First-principles data

Calculations on rhombohedral AsP₃ (space group R3m) (-2.25% (0001) biaxial strain) with rev-vdW-DF2 (remark: doubtful: it relaxed to a cell whose proportions differ from the given one's by over 8%) yield a volume per atom of 20.6 Å³ per atom.

Calculations on rhombohedral lanthanum yttrium oxide (space group R3̄) with PET-OMat-S (machine-learned potential) yield a volume per atom of 16.2 Å³ per atom.

With PBEsol, we obtain for tetragonal Al₂GaFe₅ (space group P4/mmm) a volume per atom of 11.2 Å³ per atom.

With HSE06, we obtain for trigonal Nb₅Ta₄ (space group P3̄m1) a volume per atom of 17.9 Å³ per atom.

Calculations on hexagonal LiCaP (space group P6₃/mmc) with r2SCAN yield a volume per atom of 19.3 Å³ per atom.

With PBEsol, we obtain for B2 neptunium monotelluride a volume per atom of 25.0 Å³ per atom.

Calculations on monoclinic C₂₆H₁₆S₂ (space group P2/c) with rVV10 yield a volume per atom of 10.2 Å³ per atom. Experimentally, it has a volume of 10.57 Å³/atom (173 K, diffraction).

Calculations on triclinic C₂₂H₁₂N₂O₂S (space group P1̄) with rVV10 yield a volume per atom of 9.9 Å³ per atom. As measured, it has a volume of 10.21 Å³/atom (173 K, diffraction).

Calculations on tetragonal NiAu₅Sb (space group P4/mmm) with HSE06 yield a volume per atom of 18.7 Å³ per atom.

Calculations on hexagonal palladium monogermanide (space group P6₃/mmc) with PBEsol yield a volume per atom of 16.6 Å³ per atom. In the lab, PdGe (Pnma) shows a volume of 15.75 Å³/atom (diffraction).

Calculations on orthorhombic-I HfO2 (space group Pbca) (+2% uniaxial strain along [100]) with PET-OMAD-S (machine-learned potential) yield a volume per atom of 11.0 Å³ per atom. As measured, unstrained HfO2 (Pbca) has a volume of 11.04 Å³/atom (diffraction).

With r2SCAN, we obtain for trigonal HgCdBeS₃ (space group P3m1) a volume per atom of 21.8 Å³ per atom.

Calculations on Zn2Pb3SnS6 (space group P3m1) with PET-MAD-S 1.6 (machine-learned potential) (remark: doubtful: it relaxed to a cell whose proportions differ from the given one's by over 8%) yield a volume per atom of 25.3 Å³ per atom.

With BLYP, we obtain for NaBiSn2O6 (space group Cmm2) a volume per atom of 14.5 Å³ per atom.

With PET-MAD-S 1.6 (machine-learned potential), we obtain for half-Heusler ScAuSn (space group F-43m) a volume per atom of 22.5 Å³ per atom. In experiments on ScAuSn (F-43m), the volume is 22.04 Å³/atom (diffraction).

With r2SCAN, we obtain for tetragonal Al₄Ni (space group I4/m) a volume per atom of 14.3 Å³ per atom.

With PBEsol, we obtain for ThMn12-type Fe₁₂La a volume per atom of 12.4 Å³ per atom.

With PBEsol, we obtain for monoclinic CoRh₃Ru₄ (space group Pm) (+0.8% (001) biaxial strain) a volume per atom of 13.2 Å³ per atom.

With r2SCAN, we obtain for orthorhombic potassium oxide (space group Pnma) a volume per atom of 19.8 Å³ per atom. When K2O (Fm-3m) is measured, the volume is 22.22 Å³/atom (diffraction).

Calculations on tetragonal Mo₅Ta₃ (space group P4/mmm) with PET-OMAD-S (machine-learned potential) yield a volume per atom of 16.1 Å³ per atom.

With PBEsol, we obtain for hexagonal hafnium monosilicide (space group P6₃/mmc) a volume per atom of 23.3 Å³ per atom. In experiments on HfSi (Pnma), the volume is 16.97 Å³/atom (diffraction).

With HSE06+D3(BJ), we obtain for monoclinic Al₃BN₂Sb₂ (space group Pm) a volume per atom of 15.2 Å³ per atom.

With PBEsol, we obtain for hcp copper (+4.5% (0001) biaxial strain) a volume per atom of 12.0 Å³ per atom. Measurements on unstrained Cu (Fm-3m) find a volume of 11.81 Å³/atom (diffraction).

Calculations on α-cristobalite silica (space group P4₁2₁2) with PET-OMAD-S (machine-learned potential) yield a volume per atom of 14.9 Å³ per atom. In the lab, it shows a volume of 14.11 Å³/atom (10 K, diffraction).